First-principles data

rhombohedral LiCuF2 (R-3m, No. 166)
functional: GW (G₀W₀@HSE06)
calculated smallest direct gap: 4.996 eV

Ca2LaNbO6 (I4/m)
functional: TASK
calculated smallest direct gap: 4.240 eV

alpha-cristobalite SiO2 (P41212), +2% biaxial strain in the (110) plane
functional: DD-r2SCANH
calculated smallest direct gap: 10.48 eV
lab value: unstrained SiO2 (P42/mnm): optical gap 8.75 eV (single crystal, 290 K, optical absorption threshold)

orthorhombic Na2CuBi (Cmcm, No. 63)
functional: HSE06
calculated smallest direct gap: 1.037 eV
hole mass (harmonic mean over directions): 0.373 m_e

rhombohedral Cd2Hg3Te5 (R3m, No. 160), under biaxial strain of -2% in the (0001) plane
functional: HISS
calculated smallest direct gap: 0.772 eV
energy relative to the unstrained cell: 7.395 meV/atom
mean in-plane stress, positive in tension: -1.734 GPa

Ca2Ge3O8 (C2/m)
functional: HSE06
calculated smallest direct gap: 5.382 eV

rhombohedral CdHg3ZnS5 (R3m, No. 160), 1 GPa
functional: GW (G₀W₀@r2SCAN)
calculated smallest direct gap: 0.754 eV

rhombohedral Ba2PI (R-3m, No. 166)
functional: HSE06
calculated smallest direct gap: 1.891 eV

trigonal W3MoS3Se5 (P3m1, No. 156), 1.5 GPa
functional: HSE06+D3(BJ)
calculated smallest direct gap: 1.584 eV

trigonal InScMo2O8 (P-3m1, No. 164), at the lattice parameters of InAlMo2O8
functional: HSE06
calculated smallest direct gap: 3.312 eV

tetragonal Cu2InGaS4 (I-4, No. 82)
functional: HISS
calculated smallest direct gap: 2.385 eV

tetragonal NaAuS2 (P4/mbm, No. 127)
functional: r2SCAN
calculated smallest direct gap: 1.228 eV

rhombohedral Sn4S7Se (R3m, No. 160)
functional: sX-LDA
calculated smallest direct gap: 1.434 eV

hexagonal BaAgP (P63/mmc, No. 194)
functional: HSE06
calculated smallest direct gap: 1.118 eV

YScAlN3 (P3m1), +0.8% uniaxial strain along [1-100]
functional: LC-ωPBE
calculated smallest direct gap: 7.701 eV

monoclinic RbTlI2O6 (Pm, No. 6), at the lattice parameters of KRbI2O6
functional: HSE06
calculated smallest direct gap: 3.921 eV

rock-salt baria (Fm-3m, No. 225), under biaxial strain of +0.5% in the (001) plane
functional: HSE06
calculated smallest direct gap: 3.241 eV
lab value: unstrained BaO (NaCl type, Fm-3m): smallest direct gap 3.98 eV (single crystal, 2 K, direct gap at X point)

1T-titanium disulphide (P-3m1, No. 164), +1.12% shear deformation between [11-20] and [1-100]
functional: HSE06+D3(BJ)
calculated smallest direct gap: 0.992 eV
energy relative to the unstrained cell: 0.502 meV/atom
shear stress: 0.799 GPa

trigonal SrSnWO6 (P312, No. 149)
functional: HSE06
calculated smallest direct gap: 4.212 eV

monoclinic Rb2KInBr4 (P2/m, No. 10)
functional: HSE06
calculated smallest direct gap: 3.980 eV

trigonal MgHg2SeTe2 (P3m1, No. 156)
functional: HSE06
calculated smallest direct gap: 0.300 eV
hole mass (harmonic mean over directions): 0.104 m_e

zircon-type LuVO4 (I41/amd), +1.2% uniaxial strain along [001]
functional: DD-r2SCANH
calculated smallest direct gap: 5.404 eV
lab value: unstrained LuVO4 (I41/amd): band gap 3.8 eV (single crystal)

Ba2GaNbO6 (Fm-3m)
functional: DD-RSH-CAM+SOC
calculated smallest direct gap: 6.048 eV

monoclinic Ba3Sr3As2PBr3 (Cm, No. 8), under biaxial strain of +3.6% in the (010) plane
functional: HSE06
calculated smallest direct gap: 2.034 eV

Ge2Si (I41/amd), +2% biaxial strain in the (110) plane, other dimensions held
functional: PBEsol
calculated smallest direct gap: 0.436 eV

orthorhombic Mo3Ge4Si2 (C222, No. 21), at the lattice parameters of Ta3Ge4Si2
functional: HSE06
calculated smallest direct gap: 0.699 eV

monoclinic CsRbSb2F8 (C2, No. 5)
functional: PBEsol+D3(BJ)
calculated smallest direct gap: 4.312 eV

orthorhombic Si3Ge2Sn (Imm2, No. 44)
functional: HISS
calculated smallest direct gap: 1.050 eV
hole mass (harmonic mean over directions): 0.165 m_e

monoclinic Sr3Al2As4 (C2/c, No. 15), under biaxial strain of +0.75% in the (100) plane
functional: HSE06
calculated smallest direct gap: 1.842 eV

tetragonal NaHgSbSe4 (I-4, No. 82)
functional: HSE06
calculated smallest direct gap: 2.128 eV
shear modulus (Hill average): 4.62 GPa
Young's modulus (Hill average): 12.57 GPa
elastic constant C11: 21.15 GPa
elastic constant C12: 9.97 GPa
elastic constant C13: 13.40 GPa

TiMnCoSn (F-43m)
functional: r2SCAN
calculated smallest direct gap: 0.342 eV

monoclinic LiSnBr3 (P21/m, No. 11), +1.12% shear deformation between [100] and [010]
functional: HSE12s
calculated smallest direct gap: 3.505 eV